Simulation summary

Crystal  Symmetry  System  Functional  Result  expt.
monoclinic gallium sesquioxide  -  -2% uniaxial strain along [010]  HSE  calculated lowest direct bandgap 4.311 eV  unstrained Ga2O3 (β, C2/m): smallest direct gap = 4.9 eV (ARPES)
GaAl2As2Sb  I-4m2  -  HSE  calculated lowest direct bandgap 1.747 eV  -
ordered Cd₀.₂Zn₀.₈Se  R3m  on the lattice of CdZn4S5  r²SCAN  calculated lowest direct bandgap 1.868 eV  Cd0.2Zn0.8Se (alloy, zincblende, F-43m): band gap = 2.37 eV (film, 300 K, spectroscopic ellipsometry)
YLuV2O8  I-4  -  GGA-PBEsol  calculated lowest direct bandgap 2.658 eV  -
AgGaSe₂ (silver selenogallate)  P4₂/m  -  DD-PBE0  calculated lowest direct bandgap 3.901 eV  AgGaSe2 (I-42d): band gap = 1.7 eV (optical absorption edge)
HgCdSe2  Cm  -  r²SCAN  calculated lowest direct bandgap 0.152 eV  -
orthorhombic CsPbBr3  Pnma  +2.4% uniaxial strain along [100], other dimensions held  r2SCANh+SOC  calculated lowest direct bandgap 3.417 eV  -
SrCu₂O₂  I4₁/amd  +1.5% biaxial strain in the (001) plane, other dimensions held  HSE  calculated lowest direct bandgap 3.329 eV  unstrained SrCu2O2 (tetragonal, I41/amd): optical gap = 3.3 eV (direct, approximate)
Be₃PbS₃Se  P3m1  -  B3LYP  calculated lowest direct bandgap 1.808 eV  -
CaSeO₄ (calcium selenate)  Pmn2₁  -  GGA-PBEsol  calculated lowest direct bandgap 4.119 eV  -
Rb₂AuI  Fm-3m  -  ωB97X  calculated lowest direct bandgap 7.247 eV  -
ordered BeCdS₀.₅Te₁.₅  P-4m2  on the lattice of Be2Zn2STe3  DD-RSH-CAM  calculated lowest direct bandgap 2.067 eV  -
Al₂TeSe₄  I4/m  at 1.5 GPa  DFT-LDA  calculated lowest direct bandgap 1.631 eV  -
Sr2CN2F2  P-3m1  +0.5% uniaxial strain along [1-100]  HSE  calculated lowest direct bandgap 4.956 eV; total energy per atom referenced to zero strain 0.093 meV atom⁻¹; uniaxial stress σ (positive in tension) 0.352 GPa  -
RbBrF₂  P6₃/mmc  +2.25% shear strain between [0001] and [1-100]  DD-RSH-CAM  calculated lowest direct bandgap 8.038 eV  -
BaCdOSe  P6₃mc  on the lattice of BaCdOS  mTASK  calculated lowest direct bandgap 3.475 eV  -
KGaGeBrCl₅  P1  -  GGA-PBEsol  calculated lowest direct bandgap 2.850 eV  -
NaGeO₆I  P312  -  HSE  calculated lowest direct bandgap 4.927 eV  -
NaBa₂AgBr₆  R3  at 1 GPa  r²SCAN  calculated lowest direct bandgap 3.631 eV  -
LuInAl₂O₆  P-3m1  -  r²SCAN  calculated lowest direct bandgap 3.529 eV  -
K2Cd2OSe2  C2/m  +3% biaxial strain in the (010) plane  evGW@r2SCAN  calculated lowest direct bandgap 2.719 eV  -
CsNbCl6  R-3  -  DFT-LDA  calculated lowest direct bandgap 2.234 eV  -
Ge₂N₂O  Cmc2₁  +3% uniaxial strain along [010]  HSE  calculated lowest direct bandgap 4.436 eV  -
ordered In₀.₅Ga₀.₅As₀.₂₅P₀.₅Sb₀.₂₅  P2  at 1 GPa  HSE  calculated lowest direct bandgap 0.664 eV  -